* Mn4H3 (P-42m): DFT (r2SCAN) average volume per atom 9.7 Å^3/atom
* Na1 P4 Ru3 (P-6m2), nonmagnetic calculation: r²SCAN+rVV10 average volume per atom 15.2 Å^3/atom
* Cu1 Lu1 Sr1 Te3 (Cmcm): r²SCAN+rVV10 average volume per atom 28.6 Å^3/atom
* Al1 Li1 Pt1 Zr1 (F-43m): DFT (r2SCAN) average volume per atom 15.9 Å^3/atom
* Sr3YScAs4 (Cmc21): DFT (r2SCAN) average volume per atom 29.1 Å^3/atom
* Ca3 Mo1 O6 Sc1 (R-3c): DFT (r2SCAN) average volume per atom 12.6 Å^3/atom
* Co3 Ni1 Te8 (P-3m1): DFT (r2SCAN) average volume per atom 23.5 Å^3/atom
* F4 Rh3 (P3): DFT (r2SCAN) average volume per atom 12.2 Å^3/atom
* Ge1 S4 Ta1 (P2/m): r²SCAN+rVV10 average volume per atom 21.3 Å^3/atom
* Ga3 P2 Rh1 (Cmc2₁): r²SCAN+rVV10 average volume per atom 16.4 Å^3/atom
* AuSn5Ge (Pm): DFT (r2SCAN) average volume per atom 29.9 Å^3/atom
* Er1 Mo3 (P2₁/m): DFT (r2SCAN) average volume per atom 19.1 Å^3/atom
* Ba2 Cu1 In1 S4 (P-4m2): DFT (r2SCAN) average volume per atom 30.4 Å^3/atom
* Al1 Co7 (Im-3m): DFT (r2SCAN) average volume per atom 11.2 Å^3/atom
* MoN2 (P-6m2): DFT (r2SCAN) average volume per atom 9.5 Å^3/atom
* SiTe2Se2 (Pca21): r²SCAN+rVV10 average volume per atom 30.0 Å^3/atom
* Pr2MnCoC2 (P42/mcm): DFT (r2SCAN) average volume per atom 17.9 Å^3/atom
* ScFeGe (P-62m), no spin: DFT (r2SCAN) average volume per atom 15.0 Å^3/atom
* Ge1 Pt2 Ti1 (Cmcm): DFT (r2SCAN) average volume per atom 15.4 Å^3/atom
* K6Ag6BrF23 (Fmm2): DFT (r2SCAN) average volume per atom 17.2 Å^3/atom
* Mg1 Ru2 Se5 (Cmc2₁): r²SCAN+rVV10 average volume per atom 18.9 Å^3/atom
* NiAs-type chromium monoselenide (P6₃/mmc): r²SCAN+rVV10 average volume per atom 19.0 Å^3/atom; vs experiment: volume = 17.97 Å³/atom (diffraction)
* Mg3 Sb4 Sc1 Ti1 (Pmn2₁): r²SCAN+rVV10 average volume per atom 25.0 Å^3/atom
* Y5N4 (P-3m1), no spin: DFT (r2SCAN) average volume per atom 16.6 Å^3/atom